According to GGA-PBEsol, Sr₂HfZrO₆ (#87) has a lattice parameter a of 5.726 Å and a unit cell dimension c of 8.291 Å.
At the GGA-PBEsol level, a (110)-oriented GaAs surface (d_slab = 4.0 Å) shows a VBM depth below vacuum of 5.26 eV. When it is measured, the ionisation energy is 5.47 eV ((110) face).
At the PET-OMAD-S (machine-learned potential) level, In3AlGa4As8 (Pm) shows an incompressibility of 59 GPa.
According to HSE06@PBE, a (110)-oriented ordered Hf₀.₅Zr₀.₅O₂ surface (#88) (d_slab = 7.1 Å) has a VBM depth below vacuum of 7.01 eV.
According to GGA-PBEsol, a neutral C interstitial in gray antimony (Sb) (calculated in a cell of 32 atoms) has a greatest distance moved by any host atom of 0.728 Å.
At the PET-OMAD-S (machine-learned potential) level, ordered Zn₀.₅Cd₀.₅P₂ (#22) shows a mixing energy relative to CdP₂ and ZnP₂ in the I4122 structure of -1.001 meV/atom.
At the HSE level, a neutral Se-on-S antisite (next to 2 Hf and 1 Sn) in a sheet of Hf3SnSe2S6 (36-atom cell) shows a VBM depth below vacuum of 6.84 eV.
According to GGA-PBE, a (001)-oriented LiAg surface (#141) (d_slab = 9.1 Å) has a surface formation energy of 0.68 J/m².
At the GGA-PBE level, FeNi₅O₆ (#12) (remark: not the ground state) shows a lattice parameter a of 15.57 Å, a cell parameter along the b axis of 2.997 Å and a unit cell dimension c of 5.195 Å.
At the HSE06+D3(BJ) level, an isolated sheet of rhombohedral Sb₂Se₃ (2 ML) (remark: doubtful: the step to a band edge, which was taken from another method's bands, may not hold here) shows an EA of 4.83 eV. Measurements on Sb2Se3 (Pnma) find an electron affinity of 4.15 eV.
According to rev-vdW-DF2, an isolated sheet of In₄Te₂SeS (#8) (1-layer) (remark: doubtful) has a VBM depth below vacuum of 5.39 eV.
At the GGA-PBEsol level, the (001) surface of orthorhombic LaScO3 (Pnma) (11.3 Å film) shows an average distance from each atom to its closest neighbor of 2.117 Å, a separation of the film's two opposite outermost atomic planes of 10.12 Å and a minimum atomic pair distance r_min of 1.970 Å.